[DFT-r2SCAN] ScNbFe4 (space group P-6m2), at 7.5 gigapascals: density of states within about 0.4 eV of the Fermi level = 0.614 states/eV per atom, spin polarisation near the Fermi level = 5.41 %, largest spin moment on one atom = 2.319 μB
[PET-OMat-S (machine-learned potential)] rock-salt SnSe (space group Fm-3m), -1.5% uniaxial strain along [001]: energy relative to the unstrained cell = 2.436 meV/atom, uniaxial stress, positive in tension = -1.919 GPa
[DFT-PBE] Li2CdSiO4 (space group C2/m), (001)-plane biaxial strain: +2.4%, cell clamped out of plane: hole mass (harmonic mean over directions) = 1.346 m_e, energy relative to the unstrained cell = 7.910 meV/atom, mean in-plane stress, positive in tension = 4.874 GPa
[PW91] ordered GaP0.5As0.5 (space group P-4m2), ε_biax = +0.5% in the (100) plane: hole mass (harmonic mean over directions) = 0.102 m_e, energy relative to the unstrained cell = 0.693 meV/atom, mean in-plane stress, positive in tension = 0.802 GPa
[MACE-MPA-0 (machine-learned potential)] ordered Sn0.5Ge0.5O2 (space group Cmmm): lowest optical phonon at the zone centre (negative if imaginary) = 123.3 cm⁻¹
[DFT-PBEsol] CaF2 (space group Fm-3m): calculated band gap = 7.21 eV; vs observed: band gap = 12.2 eV
[SevenNet-0 (machine-learned potential)] YBO3 (space group R-3c): lowest optical phonon at the zone centre (negative if imaginary) = -740.2 cm⁻¹
[DFT-PBEsol] TaAl (space group P4/mmm), uniaxial ε_[001] = +2%, ε⊥ = 0: energy relative to the unstrained cell = 4.746 meV/atom, uniaxial stress, positive in tension = 4.839 GPa
[rigid-ion Morse (force field)] Zr2TiSiO8 (space group Cmmm): volume = 11.0 Å³/atom
[DFT-PBE] MgAg (space group Pm-3m), lattice fixed to that of MgPd (remark: doubtful): mean Fermi velocity = 12.92 10⁵ m/s
[HSE06@PBE] Ge2SiP3, atomically thin sheet, strained +4.5% along both in-plane axes: calculated smallest direct gap = 1.947 eV
[DFT-PBE] Ta7TiC8 (space group Pmmm), ε_biax = -0.8% in the (001) plane: longest distance from C to its first shell of neighbours = 2.238 Å, strain normal to the (001) plane = 0.444 %
[DFT-PBEsol] CoCrTe4 (space group P21/c) (remark: doubtful): mean distance from the Cr site to its 6 nearest neighbours = 2.628 Å
[DFT-r2SCAN] CrSbCo2O6 (space group Cmcm): largest spin moment on one atom = 2.650 μB
[PBE+U] EuIr2P2 (space group P3221): volume = 18.7 Å³/atom
[PET-OMAD-S (machine-learned potential)] ordered Ge0.75Si0.25O2 (space group C2/m): volume = 9.0 Å³/atom
[PET-OMat-S (machine-learned potential)] WVN2 (space group P3m1): elastic constant C44 = 231.5 GPa, Poisson's ratio (Hill average) = 0.228, longitudinal speed of sound in a polycrystal = 7.605 km/s, transverse speed of sound in a polycrystal = 4.512 km/s, elastic Debye temperature = 702.0 K
[optB88-vdW] ordered ZnS0.5Se0.5 (space group P-4m2): calculated smallest direct gap = 1.511 eV
[DFT-r2SCAN] h-tungsten trioxide (space group P6/mmm): lattice constant a = 7.404 Å, lattice constant c = 3.808 Å, density = 6.388 g/cm³, mean distance to the nearest neighbour = 1.906 Å; vs observed: a = 7.298, c = 3.899 Å (powder, diffraction); WO3 (P21/c): density = 7.16 g/cm³
[DFT-HSE06] Al2AsSb (space group P-4m2), -2% uniaxial strain along [110]: calculated band gap = 1.38 eV
[DFT-r2SCAN] ordered HgSe0.5Te0.5 (space group P-4m2), shear strain of +5.4% between the [110] and [001] directions: calculated band gap = 0.00 eV
[DFT (LDA)] Mg3SeTe2 (space group Imm2), ε_biax = +1.5% in the (010) plane: energy relative to the unstrained cell = 2.500 meV/atom, mean in-plane stress, positive in tension = 0.993 GPa
[PBE+U] Na3LiFe4O8 (space group C2/m): volume = 10.7 Å³/atom
[DFT-PBEsol] fcc nickel (remark: doubtful): elastic constant C11 = 315.9 GPa, elastic constant C12 = 179.5 GPa, Poisson's ratio (Hill average) = 0.290, longitudinal speed of sound in a polycrystal = 6.291 km/s; vs observed: C11 = 246.5 GPa (cubic, single crystal, 298 K), C12 = 147.3 GPa (fcc), Poisson's ratio = 0.32 (fcc, polycrystal), longitudinal speed of sound = 5480 m/s